First-principles data

Crystal  Space group  Case  Method  Remark  Result  expt.
MoRu11  R32  +1% uniaxial strain along [1-100]  GFN1-xTB (tight binding)  -  volume 15 Å³ per atom  -
NiMo₂  Fm-3m  -  PBEsol  doubtful  mean Fermi velocity 3.530 10⁵ m/s  -
Mg₂CaSb₂  P-3m1  -  PBEsol  -  lattice constant a 4.642 Å; lattice constant c 7.465 Å; density 3.960 g/cm³; mean distance to the nearest neighbour 2.920 Å  a = 4.649, c = 7.561 Å (polycrystal, powder X-ray diffraction), density 3.95 g/cm³ (Al2CaSi2 type, direct density measurement)
epsilon-Ag3Sn  Pmmn  +2.4% biaxial strain in the (001) plane  PBE+D3(BJ)  doubtful: the k-mesh, or the interpolation on it, may be too coarse  density of states within about 0.2 eV of the Fermi level 0.239 states/eV per atom  -
RbFeZr2O6  Amm2  on the lattice of KFeZr2O6  PBEsol  -  mean distance to the nearest neighbour 2.067 Å; mean distance from the Rb site to its 7 nearest neighbours 2.933 Å  -
AlBN₂  P-6m2  -  rev-vdW-DF2  -  volume 12 Å³ per atom  -
Cd₂Mn₂N  Cmmm  -  SCAN  -  net moment 0.0 μB per atom  -
Ba2AuSbTe4  Pmmm  -  r2SCAN  doubtful  density of states within about 0.2 eV of the Fermi level 0.222 states/eV per atom  -